titanium trisulfide, Va_{S}^0 (3-fold site) in a sheet, S-rich environment, 32 atoms per supercell | GGA-PBEsol | formation enthalpy: 0.48 eV
ordered Ge0.5Si0.5O2 (010) in Cmmm, no. 65, 6.1 Å thick film | r²SCAN | calculated direct gap E_g,dir: 3.230 eV
MgSiAs2 in Pna21, (010) surface, 8.4 Å film | HSE06@PBE (remark: doubtful: the step to a band edge, which was taken from another method's bands, may not hold here) | calculated band gap: 1.95 eV [measured: bulk MgSiAs2 (I-42d): band gap = 1.83 eV]
CSi3 in P3m1, no. 156, Va_{Si}^0 (site 5 of 6), -0.5% biaxial (0001) strain, 32-atom supercell, Si-rich conditions | MACE-MPA-0 (machine-learned potential) | formation enthalpy: 0.13 eV